B1 CeS was studied in rev-vdW-DF2, where its incompressibility equals 84 GPa. In experiments on it, the bulk modulus is 82 GPa (powder, isothermal, static compression).

Within r2SCAN0, EuCd2P2 [P-3m1, trigonal] is found to have a computed minimum direct band gap of 1.90 eV. Experiment gives EuCd2P2 (P-3m1) a band gap of 1.23 eV (4 K, infrared transmission edge).